First-principles data

[HSE06@PBE] LiInPI [R3m], on the lattice of LiInPBr: calculated band gap = 1.0 eV
[PET-OMAD-S (machine-learned potential)] CdZnSSe [P3m1]: volume = 24 Å³/atom
[GGA-PBE] monoclinic GeCO4 [No. 9]: volume = 13 Å³/atom
[LDA] cubic Co4ScLiSe8 [No. 216] (remark: doubtful): hole mass (harmonic mean over directions) = 1.549 m_e
[r²SCAN] monoclinic In5AlNAs5 [No. 6]: calculated band gap = 0.0 eV
[GGA-PBE] monoclinic Sb2PAsS6 [No. 8]: mean electron effective mass = 0.55 m_e
[GGA-PBEsol] Hf2Ti2NbN5 [Cm], +2% uniaxial strain along [001]: lattice constant a = 9.867 Å, lattice constant b = 4.356 Å, lattice constant c = 7.049 Å, density = 9.684 g/cm³, mean distance to the nearest neighbour = 2.149 Å, shortest distance from N to its first shell of neighbours = 2.087 Å
[r²SCAN] orthorhombic MoVGe2Si2 [No. 22]: volume = 14 Å³/atom
[PET-OMat-S (machine-learned potential)] trigonal W2TaCN2 [No. 156]: lowest optical phonon at the zone centre (negative if imaginary) = 99.21 cm⁻¹
[r²SCAN+rVV10] cubic InAu [No. 225]: bulk modulus = 82 GPa
[CHGNet 0.3.0 (machine-learned potential)] tetragonal MnTiLa2O6 [No. 123]: volume = 13 Å³/atom
[SevenNet-0 (machine-learned potential)] β-quartz GeO2: volume = 17 Å³/atom; vs experimental value: GeO2 (P42/mnm): volume = 9.21 Å³/atom (diffraction)
[r²SCAN] trigonal HgMgSeTe [No. 156]: elastic constant C33 = 67.86 GPa, elastic constant C44 = 11.87 GPa, Poisson's ratio (Hill average) = 0.347, longitudinal speed of sound in a polycrystal = 3.269 km/s, transverse speed of sound in a polycrystal = 1.583 km/s, elastic Debye temperature = 168.6 K
[CHGNet 0.3.0+D3(BJ) (machine-learned potential)] Cd7HgS8 [Cm]: volume = 25 Å³/atom
[LDA] trigonal Al2GaN3 [No. 164]: volume = 10 Å³/atom
[r²SCAN] cubic SnInLi2 [No. 225], under 4 GPa: density of states within about 0.2 eV of the Fermi level = 0.226 states/eV per atom
[GGA-PBEsol] orthorhombic GaMn5CrGe [No. 38], [001], [010] shear strain component = +3.6% (remark: doubtful): mean distance to the nearest neighbour = 2.427 Å, shortest distance from Mn to its first shell of neighbours = 2.374 Å, longest distance from Mn to its first shell of neighbours = 2.700 Å
[SCAN] MnPTe3 [C2/m] (remark: doubtful: it includes the strain energy of another functional's geometry): formation energy = -0.1 eV/atom
[PET-OMat-S (machine-learned potential)] tetragonal RuCu2Ni [No. 123]: lowest optical phonon at the zone centre (negative if imaginary) = 164.4 cm⁻¹
[GGA-PBEsol] tetragonal Au3Sn [No. 139]: volume = 18 Å³/atom
[HSE] ZrSSe, two-dimensional crystal: ionization energy = 6.3 eV
[rSCAN] CsRbI2 [P4/mmm] (remark: doubtful): hole mass (harmonic mean over directions) = 1.167 m_e
[GGA-PBE] hexagonal ZrMoSe4 [No. 187]: calculated band gap = 0.0 eV
[HSE] TiZrHfSe6, two-dimensional crystal, biaxial in-plane strain ε = +1.5%: calculated band gap = 1.0 eV